Formula; Symmetry; Case; expt.; Functional; Remark; Result
antiferrodistortive SrTiO3(1 0 0) surface; -; 11.0 Å thick; -; PBE; doubtful: it includes the strain energy of another functional's geometry; surface energy per unit area 0.91 J/m^2
cubic GaN(1 1 0) surface; -; 9.6 Å thick; GaN (P63mc): electron affinity 4.11 eV (n-type); BLYP; -; electron affinity (EA) 4.21 eV
monoclinic Ge1 Mg2 N4 Si1; Pc; -; -; PET-MAD-S 1.6 (machine-learned potential); -; "G_Hill 101.1 GPa; Young's modulus (Voigt–Reuss–Hill average) 252.3 GPa"
chalcopyrite CuInTe2(1 1 0) surface; -; 8.7 Å thick; -; PBE; -; E_vac − E_VBM 4.67 eV
TaNb3As4P4; Cm; -; -; PBEsol; -; atomic volume 16.7 Å³/atom
tetragonal In1 N2 Sc1(1 1 0) surface; P4/mmm; 9.1 Å thick; -; r²SCAN+rVV10; -; surface energy per unit area 1.33 J/m^2
Li; -; (110) surface slab, film thickness ~7 Å; -; PBEsol; -; workfunction 3.37 eV
tetragonal Cu1 Ir1(1 1 0) surface; P4/mmm; 11.3 Å thick; -; PBEsol; -; mean density of states in a window of roughly ±0.2 eV centred on E_F 1.718 states/eV per atom
BaPtSb; P-6m2; P substituting for Sb, 1 in 8; -; r2SCAN; -; mean density of states in a window of roughly ±0.4 eV centred on E_F 0.586 states/eV per atom
LiBeP; P4/nmm; (100) surface, 9.0 Å film; -; r2SCAN; doubtful: it includes the strain energy of another functional's geometry; surface energy per unit area 0.79 J/m^2
Li1 Sb1 Se2; -; chlorine at the selenium position (6-fold site) in a sheet, substitution level 1/16; -; PBE+D3(BJ); doubtful; workfunction 4.49 eV
GeBiTe2; R-3m; (11-20) surface, 6.2 Å film; -; PBEsol; -; surface energy per unit area 0.46 J/m^2
monoclinic Bi1 Sb1 Te3; C2/m; two-dimensional (2D) nanosheet, layer count 2; -; PBE+D3(BJ); -; hole effective mass (harmonic mean over directions) 0.200 m0
cubic Co1 Fe2 Rh1; Fm-3m; -; -; PBEsol; -; "lattice parameter a 5.799 Å; density ρ 9.318 g/cc; mean distance to the closest neighbouring atom 2.511 Å; closest atom–atom distance 2.511 Å"
Co4Cu3Ag; P-6m2; -; -; PET-OMat-S (machine-learned potential); -; atomic volume 12.2 Å³/atom
3R-MoS2; R3m; -; volume 17.73 Å³/atom (diffraction); LDA; -; atomic volume 16.9 Å³/atom
orthorhombic Ge1 Pb1 Si1 Sn1; Pmm2; -; -; PBEsol; -; average distance d_avg from Pb to the 4 nearest atoms 2.686 Å
rutile TiO2; P42/mnm; -; band gap 3.0 eV (rutile, bulk); PBEsol; -; calculated energy gap 1.83 eV
orthorhombic Pb2 S1 Se1(1 0 0) surface; Pmn21; 8.6 Å thick; -; PBE; -; electron affinity (EA) 3.42 eV
tetragonal Ge1 O8 Sn3; I-42m; -; -; rigid-ion Morse (force field); -; ω_max(Γ) of the simulation cell 857.7 cm^-1
Sb3GaSeS3Te2; -; sheet; -; PET-MAD-S 1.6 (machine-learned potential); doubtful: it relaxed to a cell whose proportions differ from the given one's by over 8%; mixing energy relative to isostructural Sb3GaSe4Te2 and Sb3GaS4Te2 sheets 7.195 meV/atom
Ag2PbSnSe4; C2; -; -; PBE; -; "lattice parameter a 8.837 Å; unit-cell parameter b 12.87 Å; lattice parameter c 6.250 Å; density ρ 5.666 g/cc; mean distance to the closest neighbouring atom 2.670 Å; average distance d_avg from Sn to the 4 nearest atoms 2.599 Å"
trigonal In3 Ni1 Pd1(11-20) surface; P3m1; 8.9 Å thick; -; PBE; -; mean density of states in a window of roughly ±0.2 eV centred on E_F 0.439 states/eV per atom
BN; P-6m2; sheet, 4 layers; -; rev-vdW-DF2; doubtful; E_vac − E_VBM 6.04 eV
anatase HfO2; I41/amd; -; HfO2 (phase not stated): formation enthalpy -271.5 kcal/mol, or -3.924 eV/atom (298 K); PBE; -; formation energy -3.47 eV/atom
L10 NiFe; P4/mmm; (101) surface, 6.2 Å film; -; PBE; -; "mean density of states in a window of roughly ±0.2 eV centred on E_F 0.928 states/eV per atom; spin polarization P close to the Fermi level -65.88 %; largest local spin magnetic moment μ_spin 2.809 μ_B"
monoclinic Ge1 Si3 Ti2; C2; arsenic at the silicon position (next to 5 Si and 5 Ti), 16.7% As doping; -; PW91; -; mean density of states in a window of roughly ±0.4 eV centred on E_F 0.334 states/eV per atom
chalcopyrite AgInS2(1 1 0) surface; I-42d; 4.1 Å thick; bulk AgInS2 (chalcopyrite, I-42d): band gap 1.9 eV; HSE06@PBE; -; calculated energy gap 3.02 eV
rhombohedral Cd1 Ge1 O6 Sn1 Zn1; R3; -; -; PBEsol; -; atomic volume 11.4 Å³/atom
FeNiB; Fmmm; -; -; MACE-MPA-0 (machine-learned potential); -; atomic volume 8.9 Å³/atom
La5LuO9; Cm; -; -; PBEsol; -; "lattice parameter a 13.72 Å; unit-cell parameter b 3.866 Å; lattice parameter c 8.934 Å; ∠(a, c) of the conventional cell 102.6 °"
rock-salt BaTe; Fm-3m; (110) surface, 12.5 Å film; BaTe (cubic, Fm-3m): electron affinity 1.43 eV (298 K); revPBE+D3(BJ); -; electron affinity (EA) 2.42 eV